{"formula": "anti-Ruddlesden-Popper Sr₄P₂O", "xc": "G0W0@HSE06", "least direct gap by G0W0 from HSE06 [eV]": 2.63, "excess of the least direct gap over the band gap by G0W0 from HSE06 [eV]": 0.06}
{"formula": "γ-In₂Se₃", "xc": "G0W0@HSE06", "least direct gap by G0W0 from HSE06 [eV]": 2.42, "excess of the least direct gap over the band gap by G0W0 from HSE06 [eV]": 0.00, "measured": "band gap 1.81 eV (γ)"}
{"formula": "SrMo₂TeO₉", "sg": "P2₁", "xc": "G0W0@HSE06", "least direct gap by G0W0 from HSE06 [eV]": 5.20, "excess of the least direct gap over the band gap by G0W0 from HSE06 [eV]": 0.08}
{"formula": "Pb₄SeS₃", "sg": "R3̄m", "xc": "G0W0@HSE06", "least direct gap by G0W0 from HSE06 [eV]": 1.11, "excess of the least direct gap over the band gap by G0W0 from HSE06 [eV]": 0.00}
{"formula": "In₃AlN₄", "sg": "Cm", "xc": "G0W0@HSE06", "least direct gap by G0W0 from HSE06 [eV]": 1.82, "excess of the least direct gap over the band gap by G0W0 from HSE06 [eV]": 0.00}
{"formula": "Tl2Sr2O5", "sg": "Ima2", "case": "start: HSE06", "xc": "G0W0@HSE06", "least direct gap by G0W0 from HSE06 [eV]": 0.91, "excess of the least direct gap over the band gap by G0W0 from HSE06 [eV]": 0.00}
{"formula": "BaLaF₅", "sg": "C2/c", "xc": "G0W0@HSE06", "least direct gap by G0W0 from HSE06 [eV]": 11.53, "excess of the least direct gap over the band gap by G0W0 from HSE06 [eV]": 0.03}
{"formula": "RbAg₂Cl₃", "sg": "Cmcm", "xc": "G0W0@HSE06", "least direct gap by G0W0 from HSE06 [eV]": 4.84, "excess of the least direct gap over the band gap by G0W0 from HSE06 [eV]": 0.00}
{"formula": "ZnInAsTe", "sg": "R3m", "xc": "G0W0@HSE06", "least direct gap by G0W0 from HSE06 [eV]": 1.31, "excess of the least direct gap over the band gap by G0W0 from HSE06 [eV]": 0.00}
{"formula": "Zn₄O₃S", "sg": "I4̄2m", "xc": "G0W0@HSE06", "least direct gap by G0W0 from HSE06 [eV]": 3.09, "excess of the least direct gap over the band gap by G0W0 from HSE06 [eV]": 0.00}
{"formula": "Rb₂AgNbSe₄", "sg": "Fddd", "xc": "G0W0@HSE06", "least direct gap by G0W0 from HSE06 [eV]": 3.41, "excess of the least direct gap over the band gap by G0W0 from HSE06 [eV]": 0.08}
{"formula": "ZnSe₂", "sg": "P4̄2₁m", "xc": "G0W0@HSE06", "least direct gap by G0W0 from HSE06 [eV]": 3.06, "excess of the least direct gap over the band gap by G0W0 from HSE06 [eV]": 0.35}
{"formula": "PbPr₂Si₂Se₈", "sg": "Cc", "xc": "G0W0@HSE06", "remark": "4f levels left out", "least direct gap by G0W0 from HSE06 [eV]": 3.31, "excess of the least direct gap over the band gap by G0W0 from HSE06 [eV]": 0.18}
{"formula": "8H-SiC", "sg": "P63mc", "xc": "G0W0@HSE06", "least direct gap by G0W0 from HSE06 [eV]": 4.43, "excess of the least direct gap over the band gap by G0W0 from HSE06 [eV]": 1.21, "measured": "SiC (cubic, F-43m): smallest direct gap 6.0 eV (300 K)"}
{"formula": "Ho2O2Te", "sg": "I4/mmm", "xc": "G0W0@HSE06", "remark": "4f levels left out", "least direct gap by G0W0 from HSE06 [eV]": 3.64, "excess of the least direct gap over the band gap by G0W0 from HSE06 [eV]": 1.32}
{"formula": "cubic perovskite BaSnO₃", "xc": "G0W0@HSE06", "least direct gap by G0W0 from HSE06 [eV]": 3.84, "excess of the least direct gap over the band gap by G0W0 from HSE06 [eV]": 0.44, "measured": "smallest direct gap 3.1 eV (cubic perovskite, single crystal, optical transmission)"}